Computed values

Q: What does AM05 give for the neutral Ag_Sb defect in Au2AgInSb (P3m1, #156) (30-atom cell, from the pure elements) (remark: doubtful: it includes the strain energy of another functional's geometry)?
A: The ΔE_f is 0.49 eV.

Task: estimate the r2SCAN+SOC result for the neutral Zr_Ta defect in ZrTaIr6 (P4/mmm, #123) (32-atom cell, from the pure elements).
Answer: ΔE_f -0.15 eV

Q: What does DFT-LDA give for the Br_Se defect (site 2 of 3) in Ga8TeSe3S4 (P1, #1) (1 in 6) (remark: doubtful: it includes the strain energy of another functional's geometry)?
A: The ΔE_sub is 0.65 eV.

Q: What does HSE06 hybrid DFT give for a neutral Te vacancy in a sheet of InSiTe3 (30-atom cell) (remark: doubtful: the step to a band edge, which was taken from another method's bands, may not hold here)?
A: The calculated width of the largest electronic gap close to E_F is 1.474 eV and the calculated electronic gap between occupied and empty levels is 1.474 eV.

Q: What does DFT (PBEsol) give for Ba4Sr3Ca2(010) surface (C2/m, #12) (6.7 Å film)?
A: The surface formation energy is 0.39 J m-2.

Task: estimate the optB88-vdW result for the neutral C_i defect in MgLaSn (P4/nmm, #129) (24-atom cell, from the pure elements) (remark: doubtful: it includes the strain energy of another functional's geometry).
Answer: ΔE_f 0.94 eV

Q: What does HSE03 give for Mg substituting for Zn (site 1 of 2) in SrZn3 (Pmmn) (8.33% Mg)?
A: The density of states N(E) averaged over approximately E_F ± 0.4 eV is 0.453 states/eV per atom.

Task: estimate the HSE06+D3 result for a sheet of ordered InSe0.5S0.5 (P63mc, #186) (4 layers).
Answer: calculated VBM–CBM gap 1.75 eV

Task: estimate the r2SCAN meta-GGA result for a (11-20) film of VTlF2 (about 10 Å thick (on the ordered crystal's own axes), with Ga for the outermost Tl) (remark: doubtful).
Answer: density of states N(E) averaged over approximately E_F ± 0.2 eV 0.167 states/eV per atom and spin polarization ratio near the Fermi energy 10.25 %

Task: estimate the r2SCAN meta-GGA result for Fe3PtNi4 (Cmmm).
Answer: atomic volume 11.7 Å3/atom

Q: What does DFT (PBEsol) give for Zr substituting for Hf in HfPd2Cu (Pmmn) (1 in 8)?
A: The density of states N(E) averaged over approximately E_F ± 0.4 eV is 0.410 states/eV per atom.

Task: estimate the vdW-DF-cx result for RbClF(100) surface (I4/mmm, #139) (7.9 Å film).
Answer: E_vac − E_CBM 3.14 eV

Q: What does PBEsol+D3(BJ) give for NaBe4As3 (R-3m)?
A: The calculated width of the largest electronic gap close to E_F is 0.515 eV and the calculated electronic gap between occupied and empty levels is 0.515 eV.

Task: estimate the HSE06 hybrid DFT result for the Sn_Ga defect in Co2Ga2Ge (P-3m1, #164) (1 in 12) (remark: doubtful: it includes the strain energy of another functional's geometry).
Answer: ΔE_sub 0.46 eV

Q: What does HSE06+D3(BJ) give for the neutral Va_Se defect (next to 1 Mo and 2 V) in Mo3VS6Se2 (Pm, #6) (24-atom cell) (remark: doubtful: the average over energy may be far from the value at the Fermi level itself, and can even change the other way)?
A: The density of states N(E) averaged over approximately E_F ± 0.4 eV is 0.068 states/eV per atom.

Task: estimate the BEEF-vdW result for the I_Te defect (site 2 of 4) in NbMo3Se4Te4 (P3m1, #156) (6.25% I).
Answer: density of states N(E) averaged over approximately E_F ± 0.4 eV 0.271 states/eV per atom

Task: estimate the DFT (PBEsol) result for the neutral v_Ni defect in LaNiGe (P63/mmc, #194) (24-atom cell).
Answer: density of states N(E) averaged over approximately E_F ± 0.4 eV 0.904 states/eV per atom

Task: estimate the DFT (PBEsol) result for Y substituting for Er in ErAuCu4 (F-43m) (1 in 4).
Answer: density of states N(E) averaged over approximately E_F ± 0.4 eV 1.016 states/eV per atom, spin polarization ratio near the Fermi energy -53.07 %, net magnetic moment of the simulation cell (spin only) 7.457 μB and largest on-site spin moment 2.602 μB

As measured, WSSe (P3m1) has an optical gap of 1.9 eV (film, 1 layer, 0 K, photoluminescence).
Task: estimate the HSE06+D3(BJ) result for WSSe (Pmma, #51).
Answer: calculated width of the largest electronic gap close to E_F 1.416 eV and calculated electronic gap between occupied and empty levels 1.416 eV

Task: estimate the DFT (PBEsol) result for Mg4IrCu (P4/mmm, #123) (remark: without LO-TO splitting).
Answer: highest Γ-point phonon frequency 345 1/cm

Q: What does optPBE-vdW give for the Co_Si defect in triiron silicide (Fm-3m, #225) (1 in 8) (remark: doubtful: it includes the strain energy of another functional's geometry)?
A: The ΔE_sub is 1.36 eV.

Task: estimate the r2SCAN meta-GGA result for the Al_Ni defect in LaRhNiSi2 (I-4m2, #119) (1 in 5).
Answer: cell length a 4.116 Å, c 10.15 Å, avg. dopant–NN distance (4 neighbors) 2.522 Å and ΔV/V (per-atom volumes) 1.037 %

Q: What does SOGGA give for the (100) surface of Pt2CuAl (I4/mmm) (8.0 Å film)?
A: The surface formation energy is 2.35 J m-2.

Q: What does HSE06 hybrid DFT give for Mo4Rh2AlNi (P4/mmm) (remark: doubtful: it includes the strain energy of another functional's geometry)?
A: The mixing energy relative to Mo2RhAl and Mo2RhNi in the P4/mmm structure is -23.87 meV/atom.

Q: What does DFT (PBEsol) give for Mg2LaZn2Sn2(11-20) surface (R-3m, #166) (11.7 Å film)?
A: The calculated VBM–CBM gap is 0.00 eV.

Q: What does PET-OMAD-S (machine-learned potential) give for Sr3Au2Ge2(001) surface (C2/m, #12) (21.7 Å film)?
A: The surface formation energy is 0.76 J m-2.

Task: estimate the DFT (PBEsol) result for the neutral Ra_Ca defect in Ra2CaPtO6 (Fm-3m, #225) (40-atom cell, from the pure elements).
Answer: ΔE_f 4.06 eV

Task: estimate the r2SCAN+D3(BJ) result for the Cd_Y defect (site 2 of 2) in YSi3 (I4/mmm, #139) (1 in 8) (remark: doubtful).
Answer: density of states N(E) averaged over approximately E_F ± 0.4 eV 0.343 states/eV per atom

Q: What does r2SCAN meta-GGA give for Be2Hf(11-20) surface (P6/mmm, #191) (9.4 Å film)?
A: The ⟨d_NN⟩ is 2.321 Å, the film thickness measured between the outermost atomic centers is 7.459 Å and the minimum atomic pair distance r_min is 2.157 Å.

Task: estimate the DFT (PBEsol) result for In substituting for Ge in CaCo2SiGe (I4mm) (20% In).
Answer: density of states N(E) averaged over approximately E_F ± 0.4 eV 0.528 states/eV per atom

Task: estimate the DFT (PBEsol) result for ZnInGa (C2/m, #12).
Answer: minimum atomic pair distance r_min 2.534 Å

Q: What does MVS give for Pb substituting for Au in purple plague (AuAl2) (Fm-3m) (1 in 16) (remark: doubtful)?
A: The density of states N(E) averaged over approximately E_F ± 0.4 eV is 0.278 states/eV per atom.